{"formula": "In3S4", "sg": "R-3m", "xc": "r2SCAN, for the best-conducting or the mean polarisation", "photon energy at which the interband ε2 reaches 1 for the best-conducting or the mean polarization [eV]": 2.45, "lowest plasmon energy ħω_p (highest-conductivity or averaged polarization) [eV]": 1.43}
{"formula": "Be2Ge2AsP3", "sg": "C2", "xc": "strained cells' stresses (r2SCAN)", "longitudinal elastic constant cl (input to AMSET) [GPa]": 178}
{"formula": "ordered BeTe0.6Se0.4", "sg": "I-4m2", "xc": "Boltzmann equation in r2SCAN", "off-diagonal fraction κOD/κL at 300 K (BTE, r2SCAN) [%]": 0.26, "lattice thermal conductivity anisotropy ratio κ_max/κ_min at 300 K (BTE, r2SCAN)": 1.87, "lowest directional κL at 300 K (r2SCAN) [W m-1 K-1]": 22.4, "mean relative phonon linewidth at 300 K (BTE, r2SCAN) [%]": 0.34, "isotropic average of the lattice thermal conductivity tensor at 300 K (Boltzmann transport, r2SCAN meta-GGA) [W m-1 K-1]": 35.35}
{"formula": "(210) KPbPS4 surface", "sg": "Pnma", "xc": "r2SCAN+rVV10", "surface energy γ [J/m^2]": 0.27}
{"formula": "BaZnO2", "sg": "P3121", "xc": "hybrid DFT (HSE06)", "smallest vertical energy difference, up to 5 eV, between the electron band and the next band near the conduction band edge in HSE06 [eV]": 1.47}
{"formula": "La4HgTe3", "sg": "Pm-3m", "xc": "linear response in r2SCAN", "total EPC strength": 0.27}
{"formula": "Ho2Co15Ni2", "sg": "R-3m", "xc": "DFT (r2SCAN)", "crystallographic density Dx [g/cm3]": 9.33, "E_compound − E_competing phases [meV per atom]": 23, "DOS at EF [per eV per atom]": 0.85}
{"formula": "BaTiO3", "sg": "Amm2", "xc": "hybrid DFT (HSE06)", "theoretical energy gap [eV]": 3.75, "observed": "BaTiO3 (tetragonal perovskite): band gap 3.2 eV (approximate value)"}
{"formula": "TlPdF6", "sg": "P-1", "xc": "r2SCAN+rVV10", "E_form [eV/atom]": -1.73}
{"formula": "HfSiS", "sg": "P4/nmm", "xc": "DFT (r2SCAN)", "hyperbolic bandwidth [eV]": 0.36, "C*": 2, "CIELAB lightness": 71.3, "redness (a*)": 0.00, "colour coordinate b*": 2, "lowest plasma energy ħω_p over all polarisations [eV]": 1.23}
{"formula": "epsilon-Ag3Sn", "sg": "Pmmn", "xc": "DFT (r2SCAN)", "electrical resistivity due to phonon scattering at 300 K in the direction of highest conductivity, calculated with r²SCAN [μΩ-cm]": 8.04}
{"formula": "Nb5Se8", "sg": "C2/m", "xc": "DFT (LDA)", "crystallographic density Dx [g/cm3]": 7.18, "E_compound − E_competing phases [meV per atom]": 19, "DOS at EF [per eV per atom]": 0.24}
{"formula": "(11-21) Hf6CoBi2 surface", "sg": "P-62m", "case": "ISPIN = 1", "xc": "DFT (r2SCAN)", "surface energy γ [J/m^2]": 1.55}
{"formula": "LiSr4B3N6", "sg": "Im-3m", "xc": "r2SCAN+rVV10", "crystallographic density Dx [g/cm3]": 3.86, "E_compound − E_competing phases [meV per atom]": -42, "cohesion energy [eV/atom]": 5.40, "observed": "density 3.797 g/cm³ (cubic, X-ray density)"}
{"formula": "(111) fcc Ca surface", "xc": "DFT (r2SCAN)", "work function Φ [eV]": 3.05, "observed": "Ca (Fm-3m): work function 2.87 eV"}
{"formula": "HgIn2Te2", "sg": "P21/m", "case": "(10-1) surface", "xc": "r2SCAN+rVV10", "remark": "perhaps lowered by a distortion", "surface energy γ [J/m^2]": 0.37}